Simulation summary

| formula | space group | case | expt. | functional | remark | result |
|---|---|---|---|---|---|---|
| Pt4BaAs6 | No. 15 | Si substitutional on As (Si_As) (site 1 of 3), Si doping level: 4.17% | - | HSE | - | calculated largest Eg near the Fermi energy 0.447 eV; calculated HOMO-LUMO gap 0.000 eV |
| wurtzite indium(III) phosphide | - | - | InP (P63mc): band gap = 1.42 eV (nanostructure, 300 K, photoluminescence) | GW (G0W0@r2SCAN) | - | calculated largest Eg near the Fermi energy 1.282 eV; calculated HOMO-LUMO gap 1.282 eV |
| Mg4CdZnO6 | C2/m | - | - | evGW@r2SCAN | - | calculated largest Eg near the Fermi energy 5.204 eV; calculated HOMO-LUMO gap 5.204 eV |
| zinc tungsten oxide | No. 13 | - | - | mTASK | - | calculated largest Eg near the Fermi energy 3.795 eV; calculated HOMO-LUMO gap 3.795 eV |
| ordered Mg0.2Zn0.8S0.8Te0.2 | No. 160 | Sb substitutional on S (Sb_S) (site 3 of 4), on 1 of 16 sublattice sites | - | PBE0 | doubtful: the run may have ended in a false, metastable or unconverged electronic or spin state | calculated largest Eg near the Fermi energy 1.267 eV; net spin magnetization integrated over the cell 0.000 μB; largest single-site spin moment (m_max) 0.220 μB |
| ordered Mg0.5Hg0.5S | No. 8 | Cu substitutional on Mg (Cu_Mg) (site 2 of 2), on 1 of 8 sublattice sites | - | GAM | doubtful | calculated largest Eg near the Fermi energy 1.145 eV |
| ordered YSc1.5In1.5N4 | No. 115 | - | - | HSE | - | calculated largest Eg near the Fermi energy 1.238 eV; calculated HOMO-LUMO gap 1.238 eV |
| chalcopyrite AGS | - | Ca substitutional on Ag (Ca_Ag), on 1 of 8 sublattice sites | undoped AgGaS2 (I-42d): band gap = 2.73 eV | HSE | - | calculated largest Eg near the Fermi energy 2.128 eV; calculated HOMO-LUMO gap 0.000 eV |
| 15R-carborundum | - | Pb substitutional on Si (Pb_Si) (site 5 of 5), on 1 of 35 sublattice sites | undoped SiC (15R, R3m): band gap = 2.9 eV (indirect) | DD-RSH-CAM | - | calculated largest Eg near the Fermi energy 3.194 eV; calculated HOMO-LUMO gap 3.194 eV |
| MgC2 | P42/mnm | Ti substituting for Mg, 1 in 16 | - | r²SCAN | - | calculated largest Eg near the Fermi energy 1.885 eV; calculated HOMO-LUMO gap 0.374 eV |
| Al3B2P3As2 | No. 160 | neutral As-on-Al antisite defect (As_Al) (next to 3 As and 1 P), 70-atom supercell | - | DFT-LDA | - | calculated largest Eg near the Fermi energy 0.346 eV; calculated HOMO-LUMO gap 0.330 eV |
| HgCu2Br3I | No. 1 | Te substitutional on I (Te_I), on 1 of 5 sublattice sites | - | r2SCAN+D3(BJ)-ATM | - | calculated largest Eg near the Fermi energy 0.475 eV; calculated HOMO-LUMO gap 0.063 eV |